Simulation summary

CSiO4 [F-43m] by MACE-MPA-0+D3(BJ) (machine-learned potential) -> volume 13 Å³ per atom
TlPbI3 [Pm-3m] by PBE+D3 -> calculated smallest direct gap 1.179 eV [measured: TlPbI3 (Cmcm): band gap = 2.3 eV]
ZrAl2 [Fddd] by PET-OMAD-S (machine-learned potential) (remark: without LO-TO splitting) -> top optical phonon 348 cm⁻¹
InSbSe2Te [R3m], using the BiSbSe2Te cell parameters by HSE06 hybrid DFT -> calculated smallest direct gap 1.293 eV
ordered In0.25Ga0.75N [Pm], [010] axis strained uniaxially by +2% by GGA-PBE -> calculated band gap 0.9 eV [measured: In0.25Ga0.75N (alloy, wurtzite, P63mc): band gap = 2.71 eV (film, spectroscopic ellipsometry)]
YPt3B [R-3m] by PET-OMat-S (machine-learned potential) -> energy of formation -0.8 eV per atom
Ge2MoCrTe6, sheet by GGA-PBE (remark: doubtful) -> density of states within about 0.2 eV of the Fermi level 0.891 states/eV per atom, spin polarisation near the Fermi level 0.69 %
WTaTe4, two-dimensional crystal, ε_biax = -1.5% in plane by MACE-MPA-0 (machine-learned potential) -> energy relative to the unstrained cell 5.084 meV/atom, mean in-plane stress, positive in tension -1.466 N/m
In2Te3, two-dimensional crystal by HSE06+D3(BJ) -> calculated smallest direct gap 1.441 eV
Bi2FeNiO6 [R3] by r2SCAN meta-GGA -> net moment 0.2 μB per atom
FeLa2BiO6 [R-3] by r2SCAN+rVV10 -> volume 14 Å³ per atom
Pb2SnTiO6 [Amm2], under biaxial strain of +1% in the (001) plane by PET-OMAD-S (machine-learned potential) -> energy relative to the unstrained cell 1.662 meV/atom, mean in-plane stress, positive in tension 2.025 GPa
Ba2VNbO6 [P4/mmm] by DFT-LDA -> density of states within about 0.2 eV of the Fermi level 0.339 states/eV per atom
MgGa2SiO6 [P-6m2], pressure: 4.5 GPa by GGA-PBE -> change in volume -3.372 %
AuCuSn2 [Imm2] by PET-OMat-S (machine-learned potential) -> shear modulus (Hill average) 27.87 GPa, Young's modulus (Hill average) 74.46 GPa
BeSiAs2 [R3m] by GGA-PBE (remark: doubtful: so small a gap may close between the k-points) -> calculated band gap 0.0 eV